At the GGA-PBEsol level, ScIrAg6 (Fm-3m) shows a wavenumber of the lowest-lying optical phonon at the Brillouin zone centre (negative if imaginary) of 57.41 1/cm, an electron-phonon coupling parameter of 0.351 and a conduction-electron mean free path at 300 K of 5.036 nm.

According to PET-MAD-S 1.6 (machine-learned potential), Sn2PbSi5 (P-42m) (ε_[001] = -0.75%, uniaxial) has a wavenumber of the lowest-lying optical phonon at the Brillouin zone centre (negative if imaginary) of 56.82 1/cm.

At the GGA-PBEsol level, Ca2PtSn (P4/mmm) shows a wavenumber of the lowest-lying optical phonon at the Brillouin zone centre (negative if imaginary) of 66.73 1/cm.

According to HSE, NbCoGa2 (P4/mmm) (ε_[100] = -3%, uniaxial) has a wavenumber of the lowest-lying optical phonon at the Brillouin zone centre (negative if imaginary) of 114.7 1/cm.

At the GGA-PBEsol level, Zn7S2Se2Te3 (R3m) shows a wavenumber of the lowest-lying optical phonon at the Brillouin zone centre (negative if imaginary) of 25.46 1/cm.

At the r²SCAN level, W2InGaO8 (Imm2) shows a wavenumber of the lowest-lying optical phonon at the Brillouin zone centre (negative if imaginary) of 88.94 1/cm.

According to GGA-PBEsol, SrRhSn (P4/nmm) has a wavenumber of the lowest-lying optical phonon at the Brillouin zone centre (negative if imaginary) of 79.53 1/cm, a basal-plane resistivity due to electron-phonon scattering at 300 K of 32.46 uOhm cm, an e-ph resistivity at 300 K (I ∥ c) of 35.09 uOhm cm, an electron-phonon coupling parameter of 0.317 and a conduction-electron mean free path at 300 K of 6.292 nm.

According to r²SCAN+rVV10, VSTe (P3m1) has a wavenumber of the lowest-lying optical phonon at the Brillouin zone centre (negative if imaginary) of 19.81 1/cm.

At the r²SCAN level, PbGeSi6 (R3m) shows a wavenumber of the lowest-lying optical phonon at the Brillouin zone centre (negative if imaginary) of 77.20 1/cm, a lattice thermal conductivity (κxx + κyy + κzz)/3 at 300 K of 30.04 W/(m K), a κ_lat ⊥ c at 300 K of 29.20 W/(m K), a c-axis lattice thermal conductivity at 300 K of 31.71 W/(m K) and a κl,avg (300 K, no isotope scattering) of 31.50 W/(m K).

According to rVV10, PbSnS2 (Amm2) has a wavenumber of the lowest-lying optical phonon at the Brillouin zone centre (negative if imaginary) of -78.95 1/cm.

According to GGA-PBEsol, BaAsO3 (Fm-3m) (remark: doubtful: two programs disagree under PBEsol) has a wavenumber of the lowest-lying optical phonon at the Brillouin zone centre (negative if imaginary) of -193.5 1/cm.

At the SevenNet-0 (machine-learned potential) level, Rh3Pt3Au2Zn4 (I4/mmm) (ε_[001] = -1.6%, uniaxial) shows a wavenumber of the lowest-lying optical phonon at the Brillouin zone centre (negative if imaginary) of 57.82 1/cm.

According to r²SCAN, wurtzite CdTe (P63mc) (ε_[0001] = +1%, uniaxial) has a wavenumber of the lowest-lying optical phonon at the Brillouin zone centre (negative if imaginary) of 28.99 1/cm.

At the GGA-PBEsol level, gamma-CsPbI3 (Pnma) ((001) plane strained biaxially by -0.5%) shows a wavenumber of the lowest-lying optical phonon at the Brillouin zone centre (negative if imaginary) of 16.83 1/cm.

According to rVV10, VClBr3 (Pmn21) (at 2 GPa) has a wavenumber of the lowest-lying optical phonon at the Brillouin zone centre (negative if imaginary) of 34.52 1/cm.

According to GFN1-xTB (tight binding), SnSi6C (Pm) ((100) biaxial strain, ε∥ = -2.25%, ε⊥ = 0) has a wavenumber of the lowest-lying optical phonon at the Brillouin zone centre (negative if imaginary) of -39.84 1/cm.

At the r²SCAN level, AgCuIn2Se4 (I-4) (+4.5% shear deformation between [001] and [100]) shows a wavenumber of the lowest-lying optical phonon at the Brillouin zone centre (negative if imaginary) of 38.86 1/cm.

According to SevenNet-l3i5 (machine-learned potential), In2GaAl2As5 (I-4m2) has a wavenumber of the lowest-lying optical phonon at the Brillouin zone centre (negative if imaginary) of 47.55 1/cm.

At the r²SCAN level, TlLaSTe (R3m) shows a wavenumber of the lowest-lying optical phonon at the Brillouin zone centre (negative if imaginary) of 43.15 1/cm, a lattice thermal conductivity (κxx + κyy + κzz)/3 at 300 K of 1.004 W/(m K), a κ_lat ⊥ c at 300 K of 1.145 W/(m K), a c-axis lattice thermal conductivity at 300 K of 0.722 W/(m K) and a κl,avg (300 K, no isotope scattering) of 1.008 W/(m K).

At the GGA-PBEsol level, ScLaPt2Al2 (P-3m1) (at 12 GPa) shows a wavenumber of the lowest-lying optical phonon at the Brillouin zone centre (negative if imaginary) of 88.00 1/cm.

According to GGA-PBEsol, KMgPCl6 (P312) ((10-10) plane strained biaxially by +2.4%) has a wavenumber of the lowest-lying optical phonon at the Brillouin zone centre (negative if imaginary) of 53.99 1/cm, an average high-frequency dielectric constant of 3.192 and a n∞ (orientational average) of 1.787.

According to r²SCAN, Ba2CdWO6 (I4/m) (at 6 GPa) has a wavenumber of the lowest-lying optical phonon at the Brillouin zone centre (negative if imaginary) of 49.38 1/cm.

At the GGA-PBEsol level, LaFeIrSi2 (I-4m2) shows a wavenumber of the lowest-lying optical phonon at the Brillouin zone centre (negative if imaginary) of 128.4 1/cm.

At the HISS level, YPdP (P63/mmc) (+3% biaxial strain in the (0001) plane, other dimensions held) shows a wavenumber of the lowest-lying optical phonon at the Brillouin zone centre (negative if imaginary) of 27.29 1/cm.

At the HSE level, In2Al (I4/mcm) shows a wavenumber of the lowest-lying optical phonon at the Brillouin zone centre (negative if imaginary) of 54.70 1/cm.

At the PET-MAD-S 1.6+D3(BJ) (machine-learned potential) level, In2BSb3 (P3m1) shows a wavenumber of the lowest-lying optical phonon at the Brillouin zone centre (negative if imaginary) of 21.87 1/cm.

According to r²SCAN, paraelectric BaAl2O4 (+3.6% shear deformation between [1-100] and [0001]) has a wavenumber of the lowest-lying optical phonon at the Brillouin zone centre (negative if imaginary) of 51.65 1/cm, an average high-frequency dielectric constant of 2.853 and a n∞ (orientational average) of 1.689. Experimentally, unstrained BaAl2O4 (P63) has a refractive index of 1.683 (at 589 nm).

According to r²SCAN, beta-Si3N4 (P63/m) has a wavenumber of the lowest-lying optical phonon at the Brillouin zone centre (negative if imaginary) of 185.2 1/cm, a lattice thermal conductivity (κxx + κyy + κzz)/3 at 300 K of 197.3 W/(m K), a κ_lat ⊥ c at 300 K of 136.6 W/(m K), a c-axis lattice thermal conductivity at 300 K of 318.7 W/(m K) and a κl,avg (300 K, no isotope scattering) of 207.7 W/(m K). When it is measured, the thermal conductivity is 20 W/(m K) (ceramic, 300 to 1260 K, hot-pressed, mean over range), the thermal conductivity is 69 W/(m K) (in the basal plane, 300 K) and the thermal conductivity is 180 W/(m K) (β, single crystal, along c, single grain within a sintered ceramic, thermoreflectance microscopy).

At the HSE level, ordered Cd0.75Zn0.25Se (R3m) (P = 1 GPa) shows a wavenumber of the lowest-lying optical phonon at the Brillouin zone centre (negative if imaginary) of 29.40 1/cm.

At the r²SCAN level, AlBP2 (P3m1) (P = 1.5 GPa) shows a wavenumber of the lowest-lying optical phonon at the Brillouin zone centre (negative if imaginary) of 136.1 1/cm, a lattice thermal conductivity (κxx + κyy + κzz)/3 at 300 K of 64.52 W/(m K), a κ_lat ⊥ c at 300 K of 65.92 W/(m K), a c-axis lattice thermal conductivity at 300 K of 61.72 W/(m K) and a κl,avg (300 K, no isotope scattering) of 65.49 W/(m K).

According to PET-OMat-S (machine-learned potential), YSc2Ni3 (P4/mmm) has a wavenumber of the lowest-lying optical phonon at the Brillouin zone centre (negative if imaginary) of 77.39 1/cm.

At the r²SCAN level, Al2O3 (Pnma) shows a wavenumber of the lowest-lying optical phonon at the Brillouin zone centre (negative if imaginary) of -25.46 1/cm, an average high-frequency dielectric constant of 2.784 and a n∞ (orientational average) of 1.669. Measurements on Al2O3 (corundum, R-3c) find a refractive index of 1.76 (average value). Measurements on Al2O3 (phase not stated) find an electronic permittivity of 3.1 (from n squared).